Computed values

compound & space group & case & method & remark & result & observed \\
\hline
rhombohedral ScInAl2O6 & #146 & - & PBEsol & - & static dielectric constant 13.7 & - \\
PtSb2 & P-3m1 & (10-10) surface, 13.8 Å film & optB88-vdW & doubtful: it includes the strain energy of another functional's geometry & surface energy 0.77 J/m² & - \\
orthorhombic ordered Ge0.25Si0.75O2 & #65 & neutral missing O atom (site 1 of 3), 24-atom cell & r2SCAN & - & computed widest gap near the Fermi level 3.373 eV; computed gap between filled and empty levels 3.373 eV & - \\
Rb2MoAgCl6 & Fm-3m & S substituting for Cl, 1 in 18 & PBEsol & - & lattice constant a 10.11 Å; mean distance from the doped site to its 2 nearest neighbours 2.331 Å; change in volume per atom -0.562 % & - \\
delta′-dititanium nitride & - & (100) facet, 8.2 Å film & r2SCAN & - & density of states within about 0.2 eV of the Fermi level 0.600 states/eV per atom & - \\
orthorhombic ordered Hf0.5Ti0.5Si & #31 & (100) facet, 7.4 Å film & r2SCAN & - & density of states within about 0.2 eV of the Fermi level 0.524 states/eV per atom & - \\
rhombohedral Hg2AsI & #160 & - & r²SCAN+D4 & - & volume 33.9 Å³ per atom & - \\
trigonal Mg2CdCl6 & #162 & - & PBE0 & - & computed band gap 6.42 eV & - \\
Cd6Mg5HgS6Te6 & P31m & - & r2SCAN & - & computed band gap 0.88 eV & - \\
tetragonal Li4RhH4 & #87 & - & PBEsol & - & density of states within about 0.2 eV of the Fermi level 0.137 states/eV per atom & - \\
rhombohedral GaAlO3 & #155 & - & PBEsol & - & computed band gap 4.01 eV & GaAlO3 (alloy, R-3c): band gap 6.45 eV (film, XPS energy-loss onset) \\
Y3Ga2InN6 & Cm & - & PBEsol & - & mean electron effective mass 0.17 electron masses & - \\